When unstrained AgAlO2 (3-layer polytype, R-3m) is measured, a = 2.89, c = 18.27 Å (powder). Within r²SCAN, delafossite AgAlO2 [R-3m] (+1.6% biaxial strain in the (0001) plane) is found to have a lattice parameter a of 2.925 angstrom, a cell parameter along the c axis of 18.30 angstrom, a ρ_calc of 6.128 g/cm^3, an average nearest-neighbor distance of 1.978 angstrom, a smallest first-neighbour distance of oxygen of 1.934 angstrom and a largest O–ligand distance in the first coordination shell of 2.108 angstrom.
As measured, Nb3Sb (A15, Pm-3n) at ambient pressure has a = 5.26 Å. As measured, Nb3Sb (β-W, Pm-3n) at ambient pressure has a density of 8.83 g/cm³. Within r²SCAN, Nb3Sb [Pm-3n] (at 4 GPa) is found to have a lattice parameter a of 5.241 angstrom, a ρ_calc of 9.239 g/cm^3, an average nearest-neighbor distance of 2.698 angstrom, a smallest first-neighbour distance of niobium of 2.620 angstrom, a largest Nb–ligand distance in the first coordination shell of 3.209 angstrom and a dilatation ΔV/V of -2.091 %.
Within r²SCAN, HfMoSn2S8 [C2/m] (-0.75% biaxial strain in the (010) plane) is found to have a lattice parameter a of 12.52 angstrom, a lattice parameter b of 7.458 angstrom, a cell parameter along the c axis of 7.034 angstrom, a ρ_calc of 4.647 g/cm^3, an average nearest-neighbor distance of 2.483 angstrom and a smallest first-neighbour distance of tin of 2.576 angstrom.
In the lab, C6N4 (P21/c) shows b = 6.214 Å (295 K, diffraction, on the paper's own axes). C6N4 [P21/c] (at 0.5 GPa) was studied in r²SCAN+D3(BJ), where its lattice parameter a equals 6.814 angstrom, its lattice parameter b equals 5.947 angstrom, its cell parameter along the c axis equals 9.321 angstrom, its ρ_calc equals 1.474 g/cm^3, its average nearest-neighbor distance equals 1.195 angstrom and its smallest first-neighbour distance of carbon equals 1.153 angstrom.